DFT results

## Ir3Ni (space group P4/mmm), Pd substituting for Ni, 1 in 8
HSE06 results
density of states within about 0.4 eV of the Fermi level: 0.673 states/eV per atom

## ordered In0.5Al0.5P0.5Sb0.5 (space group No. 25), V_{In}^× (site 1 of 3), simulation box of 24 atoms
mTASK results
remark: doubtful
net spin moment of the cell: 0.111 μB
largest spin moment on one atom: 0.020 μB

## In1 Nb3 (space group No. 123), V_{In}^×, niobium-rich, 32 atoms/cell
PBEsol results
formation energy: 2.6 eV

## As4 Ca5 P4 (space group No. 12)
r²SCAN+D3(BJ) results
hole mass (harmonic mean over directions): 0.570 m_e

## C1 Ge4 Si11 (space group No. 8), H_{i}^×, simulation box of 32 atoms
HSE06 results
density of states within about 0.4 eV of the Fermi level: 0.066 states/eV per atom

## SrLa2Sn2 (space group P4/mbm), Pb substituting for Sn, 1 in 12
HSEsol results
density of states within about 0.4 eV of the Fermi level: 0.532 states/eV per atom

## Co2 Si3 Ti3 (space group No. 63)
r²SCAN results
formation energy: -0.7 eV/atom

## La2YPt2 (space group P4/mbm), neutral Y-on-Pt antisite, 30-atom cell, from the pure elements
PBEsol results
formation energy: 3.7 eV

## Cu2HgSnTe4 (space group I-42m), Se substituting for Te, 1 in 16
HISS results
calculated widest gap near the Fermi level: 0.785 eV
calculated gap between filled and empty levels: 0.785 eV

## Ag1 Cl3 Sn1 (space group No. 148)
r²SCAN results
volume: 27 Å³/atom

## Ba1 Cu2 Ni1 (space group No. 166), (11-20) slab, thickness t = 8.3 Å
PBEsol results
work function: 3.1 eV

## Cu2Al3 (space group P-3m1), Be substituting for Cu, 1 in 12
BEEF-vdW results
remark: doubtful: it includes the strain energy of another functional's geometry
substitution energy: 1.0 eV

## As2 Ca1 O8 Sn1 (space group No. 12), V_{As}^×, simulation box of 48 atoms
r²SCAN+rVV10 results
net spin moment of the cell: 1 μB
largest spin moment on one atom: 0.376 μB

## Y4GeBi2Te (space group P2/m), I substituting for Te, 1 in 4
SG4 results
density of states within about 0.4 eV of the Fermi level: 0.254 states/eV per atom

## HfZrGe2O8 (space group Pm), neutral Zr-on-Hf antisite, 48-atom cell, from the pure elements
PBEsol results
remark: doubtful: the cell isn't fully relaxed
formation energy: 0.2 eV

## Ge11 Sn1 (space group No. 21), V_{Ge}^× (site 5 of 5), simulation box of 24 atoms
GFN1-xTB (tight binding) results
density of states within about 0.4 eV of the Fermi level: 0.341 states/eV per atom

## TiS3 (titanium trisulfide) (space group No. 11), Mo_{Ti}, site fraction 1/8
r²SCAN+D3(BJ)-ATM results
calculated widest gap near the Fermi level: 0.269 eV
calculated gap between filled and empty levels: 0.269 eV
measured: undoped TiS3 (P21/m): band gap 1.07 eV (optical absorption)

## In2VO5 (space group Cmcm)
PBEsol results
formation energy: -1.8 eV/atom

## Bi2 Ca1 O6 (space group No. 162), (11-20) slab, thickness t = 8.3 Å
HSE06 results
ionization energy: 8.3 eV

## Ba1 Ga1 Ge1 H1 (space group No. 156), (11-20) slab, thickness t = 4.3 Å
HSE06 results
calculated smallest direct gap: 1.222 eV

## ordered SnS0.2Se0.8 (space group No. 12), (100) slab, thickness t = 6.0 Å
MS-PBEl results
ionization energy: 4.8 eV

## As1 In3 N1 Sb1 (space group No. 8), (010) slab, thickness t = 8.2 Å
r²SCAN results
calculated band gap: 0.9 eV

## Hf1 Mn2 O3 (space group No. 190)
SOGGA11 results
volume: 11 Å³/atom

## MgCd4Zn3S8 (space group P3m1)
HSE06 results
calculated widest gap near the Fermi level: 2.403 eV
calculated gap between filled and empty levels: 2.403 eV

## Mg2 S2 Se1 Zn1 (space group No. 107)
HSE06 results
calculated band gap: 2.1 eV

## Ni1 Rh1 Sb2 Sr1 (space group No. 129)
r²SCAN results
lattice constant a: 4.523 Å
lattice constant c: 10.36 Å
density: 7.722 g/cm³
mean distance to the nearest neighbour: 2.748 Å
shortest distance between two atoms: 2.548 Å

## Ag2 Au4 Ca1 (space group No. 139), (101) slab, thickness t = 4.3 Å
r²SCAN results
work function: 4.9 eV

## beta-sodium gallate
r²SCAN results
formation energy: -2.1 eV/atom

## Hf6CN5 (space group Cmmm), (010) surface, 6.8 Å film
HSE06 results
remark: doubtful: it includes the strain energy of another functional's geometry
surface energy: 1.4 J/m2

## Cu1 F4 Na2 (space group No. 14), (010) slab, thickness t = 4.6 Å
LDA results
largest spin moment on one atom: 0.629 μB

## La1 O4 Sr1 (space group No. 8), (010) slab, thickness t = 8.1 Å
TASK results
work function: 4.1 eV

## vysotskite (PdS) (space group P42/m), N substituting for S, 1 in 16
r²SCAN results
lattice constant a: 6.408 Å
lattice constant c: 6.617 Å
mean distance from the doped site to its 4 nearest neighbours: 2.080 Å
change in volume per atom: -2.317 %